Calculated properties

Q: What does PBEsol give for fcc zirconium?
A: The bulk elastic modulus is 96 GPa.
In the lab, Zr (hcp, P63/mmc) shows a bulk modulus of 95.3 GPa (298 K, self-consistent average of single-crystal elastic constants).

Q: What does r2SCAN+rVV10 give for rhombohedral tungsten telluride in #160?
A: The lowest zone-centre optic mode frequency (negative when imaginary) is 124.7 cm⁻¹.

Task: estimate the r2SCAN+rVV10 result for tetragonal Cd1 Mg1 O4 Pb2 in #107.
Answer: mean atomic volume 18 Å³/atom

Task: estimate the HSE06@PBE result for ε-gallium(II) selenide.
Answer: calculated energy gap 1.5 eV
In the lab, GaSe (P-6m2) shows a band gap of 2.0 eV (300 K).

Q: What does PBEsol give for tetragonal Ir3 V1 in #139?
A: The mean atomic volume is 14 Å³/atom.
Experiment gives Ir3 V1 (Pm-3m) a volume of 13.85 Å³/atom (diffraction).

Task: estimate the revPBE result for delta′-niobium mononitride in #194.
Answer: density of states N(E) averaged over approximately E<sub>F</sub> ± 0.2 eV 0.205 states/eV per atom and Fermi-surface average of v<sub>F</sub> 4.495 10⁵ m/s

Task: estimate the r2SCAN result for trigonal vanadium disulfide in #164.
Answer: density of states N(E) averaged over approximately E<sub>F</sub> ± 0.2 eV 0.676 states/eV per atom and Fermi-surface average of v<sub>F</sub> 3.417 10⁵ m/s

Task: estimate the WC result for cubic perovskite BaMoO<sub>3</sub> in #221.
Answer: density of states N(E) averaged over approximately E<sub>F</sub> ± 0.2 eV 0.368 states/eV per atom

Q: What does PET-OMat-S (machine-learned potential) give for orthorhombic Bi4 Cd1 Fe1 Ga4 in #21 (under an applied pressure of 4.5 GPa)?
A: The mean atomic volume is 23 Å³/atom.

Q: What does LDA give for monoclinic Co1 In2 Na3 O6 in #12 (remark: doubtful)?
A: The m<sub>e</sub>* is 4.52 mₑ.

Q: What does PBEsol give for tetragonal C1 Ge2 Pb1 Zr2 in #119 (at the lattice parameters of SnZr<sub>2</sub>CGe<sub>2</sub>)?
A: The calculated energy gap is 0.0 eV.

Q: What does PBEsol give for rocksalt titanium monocarbide in #225 (remark: doubtful)?
A: The Fermi-surface average of v<sub>F</sub> is 5.636 10⁵ m/s.

Q: What does PET-OMat-S (machine-learned potential) give for Ba3Pb3P4S16 in C2/m (remark: without LO-TO splitting)?
A: The highest optical phonon frequency at Γ is 567 cm⁻¹.

Q: What does PET-MAD-S 1.6 (machine-learned potential) give for tetragonal PbTiO3 in P4mm (-0.8% biaxial strain in the (001) plane) (remark: without LO-TO splitting)?
A: The highest optical phonon frequency at Γ is 720 cm⁻¹.
In experiments on unstrained PbTiO3 (tetragonal, P4mm), the highest zone-centre phonon is 794 cm⁻¹ (single crystal, A1(LO3) mode, Raman).

Q: What does r2SCAN+D3(BJ) give for orthorhombic S8 Ta1 W3 in #25 ((010) plane strained biaxially by +2%)?
A: The cell parameter a is 3.274 angstrom, the b lattice parameter is 12.19 angstrom, the c is 5.677 angstrom, the crystal density is 7.247 g/cm3, the avg. NN distance r<sub>NN</sub> is 2.427 angstrom and the shortest bond length from W to its first coordination sphere is 2.418 angstrom.

Task: estimate the PBE result for cubic rubidium nickel fluoride in #221.
Answer: calculated energy gap 1.6 eV

Q: What does PET-OMAD-S (machine-learned potential) give for ZnSiN2 in R3m (-0.8% biaxial strain in the (0001) plane) (remark: without LO-TO splitting)?
A: The highest optical phonon frequency at Γ is 1005 cm⁻¹.

Task: estimate the HSE06@PBE result for orthorhombic ordered Sn<sub>0.25</sub>Si<sub>0.75</sub>O<sub>2</sub> in #65.
Answer: calculated energy gap 5.0 eV

Q: What does PBE give for monoclinic Co3 Ni3 S4 Sn4 in #8 (remark: doubtful: it includes the strain energy of another functional's geometry)?
A: The formation energy per atom is -0.3 eV atom⁻¹.

Q: What does PBEsol give for cubic F1 Na1 O3 in #198 (remark: without LO-TO splitting)?
A: The highest optical phonon frequency at Γ is 1094 cm⁻¹.

Task: estimate the PET-OMAD-S (machine-learned potential) result for a free-standing 2D crystal of Pd1 S4 Se2 Ta2 (in-plane strain: +2%, biaxial).
Answer: ΔE vs. the undeformed cell 8.366 meV per atom and average in-plane stress σ<sub>2D</sub> (+ tensile, − compressive) 1.951 N/m

Q: What does r2SCAN give for cubic Hg1 Mg1 Na1 Nd1 in #216 (+1% uniaxial deformation along [001]) (remark: not the ground state)?
A: The density of states N(E) averaged over approximately E<sub>F</sub> ± 0.2 eV is 1.843 states/eV per atom, the Fermi-surface average of v<sub>F</sub> is 1.708 10⁵ m/s, the spin polarization near E<sub>F</sub> is 49.41 %, the maximum local spin moment is 3.286 μ_B, the ΔE vs. the undeformed cell is -0.013 meV per atom and the uniaxial stress (tension positive) is 0.057 GPa.

Task: estimate the PBE result for hexagonal C4 Si1 Ta6 Ti1 in #187.
Answer: crystal density 12.48 g/cm3, avg. NN distance r<sub>NN</sub> 2.308 angstrom, cell parameter a 3.128 angstrom, c 19.00 angstrom and mean bond length between the Ti site and its 12 nearest neighbours 3.058 angstrom

Q: What does PBEsol give for tetragonal O6 Sn1 Sr2 Zr1 in #87 (-1.6% uniaxial deformation along [001])?
A: The mean atomic volume is 13 Å³/atom.